First-principles data

When gold indium antimonide (Au2InSb) (space group #123) is calculated with DFT (PBEsol), the density is 12.56 g/cm³, the mean distance to the nearest neighbour is 3.008 Å, the lattice constant a is 5.052 Å, the lattice constant c is 3.266 Å and the mean distance from the Au site to its 12 nearest neighbours is 3.145 Å. We ran TPSS on K (space group #229) and found that its volume is 76.8 Å³/atom. Experimentally, K (Im-3m) has a volume of 75.62 Å³/atom (diffraction). When titanium molybdenum sulfide (TiMoS4) (space group #187) is calculated with DFT-LDA, the density of states at the Fermi level is 0.283 states/eV per atom. We ran HSE06@PBE on ordered Mg0.2Zn0.8O (space group #12) (uniaxial [001] strain of +0.75%) and found that its calculated band gap is 3.20 eV. Experimentally, Mg0.2Zn0.8O (wurtzite, P63mc) has a band gap of 3.58 eV (film, 300 K, UV-Vis transmittance and reflectance). When GaTlSSe (space group #187) (uniaxial [1-100] strain of -2%) is calculated with PBE+D3(BJ), the volume is 25.7 Å³/atom. We ran Tersoff (force field) on SiO2 (space group #182) (under biaxial strain of -1.2% in the (0001) plane) (remark: without LO-TO splitting) and found that its highest zone-center phonon is 1246 cm-1. Experiment gives unstrained SiO2 (P42/mnm) a highest zone-centre phonon of 966.2 cm⁻¹ (Raman). We ran DFT (PBEsol) on WO3 (space group Pm-3m) (+0.75% biaxial strain in the (110) plane) and found that its density is 6.946 g/cm³, its mean distance to the nearest neighbour is 1.905 Å, its shortest distance from W to its first shell of neighbours is 1.902 Å, its longest distance from W to its first shell of neighbours is 1.915 Å and its strain normal to the (110) plane is -0.578 %. In experiments on unstrained WO3 (P21/c), the density is 7.16 g/cm³. When LaCuOSe (space group P4/nmm) is calculated with DFT (r2SCAN), the calculated band gap is 1.87 eV. Experimentally, it has a band gap of 2.8 eV (powder, diffuse reflectance absorption edge). When the Fe-Co compound FeCo9 (space group #187) (under 1.5 GPa) is calculated with WC, the density of states within about 0.2 eV of the Fermi level is 0.970 states/eV per atom, the spin polarisation near the Fermi level is -55.24 % and the largest spin moment on one atom is 2.212 μB. We ran PET-OMAD-S (machine-learned potential) on W2V4RuTiO20 (space group #6) (uniaxial [001] strain of +2.4%, laterally clamped) and found that its energy relative to the unstrained cell is 3.374 meV/atom and its uniaxial stress, positive in tension is 2.997 GPa. We ran GW (G₀W₀@PBE) on wurtzite GaN (space group #186) (+1% biaxial (0001) strain at constant perpendicular cell length) and found that its calculated band gap is 2.94 eV. In experiments on unstrained GaN (hexagonal, P63mc), the band gap is 3.4 eV. When Na3Cl2Br (space group #139) is calculated with HSE06@PBE, the calculated band gap is 5.89 eV. When Ba3ZrTi2O9 (space group P4mm) (+2.25% biaxial strain in the (001) plane) is calculated with PET-OMAD-S (machine-learned potential), the volume is 13.7 Å³/atom. We ran DFT (PBEsol) on Nb4Ta2AsP5 (space group #44) and found that its longest distance from Nb to its first shell of neighbours is 2.595 Å. We ran DFT (PBEsol) on the Au-Cu-Sn compound AuCu3Sn4 (space group #10) and found that its lattice constant a is 5.119 Å, its lattice constant b is 4.187 Å, its lattice constant c is 7.231 Å, its density is 9.240 g/cm³, its mean distance to the nearest neighbour is 2.612 Å and its β of the conventional cell is 90.34 °. When ordered Ta0.5Nb0.5W2.5Mo0.5 (space group #160) is calculated with SevenNet-l3i5 (machine-learned potential), the formation energy is -0.09 eV/atom. When titanium zirconium germanide (TiZrGe) (space group #63) (+2.4% biaxial (001) strain at constant perpendicular cell length) is calculated with r²SCAN+SOC, the density of states at the Fermi level is 1.235 states/eV per atom. We ran revPBE on tetragonal scheelite NaO4I (remark: doubtful: it includes the strain energy of another functional's geometry) and found that its formation energy is -0.37 eV/atom. In experiments on NaO4I (I41/a), the formation enthalpy is -429.3 kJ/mol (298.15 K). We ran MACE-MPA-0 (machine-learned potential) on lutetium bismuth nitride (LuBi2N3) (space group #71) and found that its volume is 16.0 Å³/atom. We ran DFT (r2SCAN) on barium tantalum titanium oxide (Ba3TaTi2O9) (space group #123) (under 6 GPa) and found that its density of states within about 0.4 eV of the Fermi level is 0.185 states/eV per atom. When ordered Cd0.5Hg0.5S (space group #156) (under biaxial strain of -0.75% in the (0001) plane) is calculated with DFT-LDA, the volume is 24.5 Å³/atom. We ran DFT (r2SCAN) on ordered Mg0.5Zn0.5 (space group #187) (remark: doubtful: it includes the strain energy of another functional's geometry) and found that its formation energy is 0.01 eV/atom. Measurements on MgZn (phase not stated) find a formation enthalpy of -17.6 kJ/mol. When a freestanding sheet of molybdenum telluride (MoTe2) is calculated with HSE06@PBE, the calculated smallest direct gap is 1.556 eV. We ran rev-vdW-DF2 on InGe2BiSe5 (space group #156) and found that its formation energy is -0.32 eV/atom.